First-principles data

Formula, Symmetry, System, Theory, Remark, top zone-centre optical mode [cm^-1], experiment
NaCl-type ScAs, -, -, PET-OMat-S (machine-learned potential), without LO-TO splitting, 218, -
V2HfCN2, "I4/mmm, #139", -, PET-OMat-S (machine-learned potential), without LO-TO splitting, 654, -
orthorhombic MgSiN2, -, (010) in-plane biaxial strain of -1%, PBEsol, without LO-TO splitting, 957, "unstrained MgSiN2 (wurtzite-derived orthorhombic, Pna21): highest zone-centre phonon = 1026 cm⁻¹ (powder, Raman)"
rock-salt NbC, "Fm-3m, #225", -, LDA, without LO-TO splitting, 555, "zone-centre TO phonon = 17 THz, or 567 cm⁻¹ (zone-centre optical mode, TO and LO not distinguished)"